DFT results

A substitutional N impurity at the O site (N_O) (next to 2 Mg and 4 Zn) in Mg2ZnO3 (space group #139) (under +0.75% of biaxial strain in the (001) plane, 16.7% N) was studied in HSE06 (remark: doubtful), where its net spin magnetic moment per cell equals 0.038 μB and its largest on-site spin moment equals 0.066 μB. Mn4Ru2SiGe (space group #115) was studied in SevenNet-l3i5 (machine-learned potential), where its mixing energy relative to Mn2RuSi and Mn2RuGe in the F-43m structure equals 7.989 meV per atom. A substitutional As impurity at the Te site (As_Te) in a sheet of HfSeTe (14.3% As) was studied in PBEsol, where its density of electronic states g(E) within roughly 0.4 eV on either side of the Fermi level equals 0.200 states/eV per atom. Within r²SCAN+rVV10, the (010) surface of B2NAs (space group C2/m) (6.5 Å film) is found to have a valence band maximum below the vacuum level of 5.21 eV. A substitutional As impurity at the Te site (As_Te) in a sheet of GaTe (gallium(II) telluride) (1 in 18) was studied in PBEsol (remark: doubtful), where its work function equals 5.13 eV. Within PBE, ZrPtSi(010) (space group #62) (7.8 Å film) is found to have a mean nearest-neighbour distance of 2.540 Å, a film thickness t from the outermost nuclear positions of 6.239 Å and a minimum interatomic distance of 2.387 Å. TaNbC (space group #156) was studied in PBEsol, where its lattice parameter a equals 3.103 Å and its cell length c equals 4.936 Å. CoIr (space group #123) was studied in PET-OMat-S (machine-learned potential), where its V/N equals 12.6 Å3/atom. rock-salt TaC (space group Fm-3m) was studied in PBE, where its density of electronic states g(E) within roughly 0.4 eV on either side of the Fermi level equals 0.322 states/eV per atom. Within MACE-MPA-0 (machine-learned potential), a neutral P-on-Al antisite (next to 2 As and 2 P) in In2Al2P3As (space group P1) (under +0.5% of biaxial strain in the (001) plane (on the ordered crystal's own axes), 32-atom cell, from the pure elements) is found to have an E_form of 2.34 eV. A neutral Ge vacancy (site 3 of 3) in Ge3Si5 (space group Pmm2) (32-atom cell, Ge-rich) was studied in vdW-DF-C09 (remark: doubtful: it includes the strain energy of another functional's geometry), where its E_form equals 2.93 eV. Within vdW-DF-cx, the (001) surface of FeCo2 (space group Cmcm) (4.1 Å film) is found to have a density of electronic states g(E) within roughly 0.2 eV on either side of the Fermi level of 1.168 states/eV per atom, a spin polarization near E_F of -64.81 % and a largest on-site spin moment of 2.714 μB. A substitutional Ta impurity at the Zr site (Ta_Zr) in tetragonal zirconium trialuminide (25% Ta) was studied in SCAN, where its density of electronic states g(E) within roughly 0.4 eV on either side of the Fermi level equals 0.266 states/eV per atom. Within PBE+D3, Li2AgCd(100) (space group #216) (9.2 Å film) is found to have a work function of 3.76 eV. The (010) surface of Ag2CuSn (space group P21/m) (4.6 Å film) was studied in PBEsol (remark: doubtful), where its density of electronic states g(E) within roughly 0.2 eV on either side of the Fermi level equals 0.516 states/eV per atom. Within PBEsol, Fe2AlO4 spinel (space group Fd-3m) is found to have a V/N of 10.1 Å3/atom. Within HSE06, a substitutional In impurity at the Mg site (In_Mg) (next to 3 S and 1 Se) in Mg2SSe (space group #160) (1 in 14) is found to have a calculated largest energy gap near the Fermi level of 2.137 eV, a calculated E_gap (HOMO-LUMO) of 0.552 eV, a net spin magnetic moment per cell of 0.981 μB and a largest on-site spin moment of 0.300 μB. Within rSCAN, sulvanite copper tantalum sulfide (remark: doubtful: it includes the strain energy of another functional's geometry) is found to have an E_form of -0.74 eV/atom. Within MACE-MPA-0 (machine-learned potential), SnSi2O6 (space group #21) is found to have a V/N of 16.5 Å3/atom. Within rev-vdW-DF2, a 2D form of ZnSnS2 (space group #160) (4 layers) (remark: doubtful) is found to have a valence band maximum below the vacuum level of 5.50 eV. Within LDA, a neutral missing S atom (V_S) (site 2 of 3) in a sheet of Sn3SiS8 (24-atom cell) is found to have a calculated largest energy gap near the Fermi level of 0.468 eV and a calculated E_gap (HOMO-LUMO) of 0.451 eV. Within SevenNet-l3i5 (machine-learned potential), CdMnSSe (space group #160) (remark: not the ground state) is found to have a frequency of the lowest Γ-point optical mode (negative values denote imaginary frequencies) of 56.66 cm⁻¹. A substitutional Ge impurity at the Ga site (Ge_Ga) (site 1 of 2) in In2Ga2Se3Te (space group #156) (12.5% Ge) was studied in PBE+D3(BJ) (remark: doubtful: the moment doesn't fit the electron count, so bands are partly filled on this k-mesh), where its calculated E_gap (HOMO-LUMO) equals 0.000 eV. Ru3Ni(110) (space group #47) (8.6 Å film) was studied in PBEsol, where its density of electronic states g(E) within roughly 0.2 eV on either side of the Fermi level equals 1.304 states/eV per atom. Within PBE0@PBE, the (001) surface of SnS2 (tin(IV) sulfide) (space group #227) (10.6 Å film) is found to have a valence band maximum below the vacuum level of 7.02 eV. Measurements on SnS2 (2H polytype, hexagonal layered, P-3m1) find an ionisation energy of 6.44 eV (single crystal, (001) face, 300 K, XPS valence band and secondary electron cut-off). zinc-blende gallium(III) nitride was studied in GFN1-xTB (tight binding), where its V/N equals 12.9 Å3/atom. Experimentally, GaN (P63mc) has a volume of 11.52 Å³/atom (diffraction). rutile-type silicon dioxide(100) (14.7 Å film) was studied in LAK, where its valence band maximum below the vacuum level equals 9.09 eV. As measured, SiO2 (amorphous) has an ionisation energy of 9.4 eV. Within WC, the (110) surface of V3GeN (space group Cmcm) (11.5 Å film) (remark: doubtful: it includes the strain energy of another functional's geometry) is found to have a surface formation energy of 2.64 J m-2. Within PBEsol, a substitutional I impurity at the Te site (I_Te) (site 2 of 3) in a sheet of Bi2Sb2Se3Te3 (1 in 6) is found to have a lattice parameter a of 4.258 Å, a b lattice parameter of 7.237 Å, a vertical height h between the lowest and highest atoms of 7.379 Å, an average bond length at the dopant site (6 nearest neighbors) of 3.292 Å and a ΔA_atom/A_atom of 2.350 %. Within PBEsol, PtNi2(010) (space group #11) (4.0 Å film) is found to have a work function of 4.53 eV. HfFePb (space group #189) was studied in SevenNet-0 (machine-learned potential), where its Hill-averaged shear modulus G_H equals 26.53 GPa, its E_VRH equals 73.31 GPa, its elastic stiffness constant C11 equals 161.8 GPa, its elastic stiffness constant C12 equals 89.72 GPa, its elastic stiffness constant C13 equals 72.80 GPa and its elastic stiffness constant C33 equals 140.3 GPa. Within r2SCAN, Ga6P3Sb2As (space group #5) is found to have a V/N of 23.3 Å3/atom.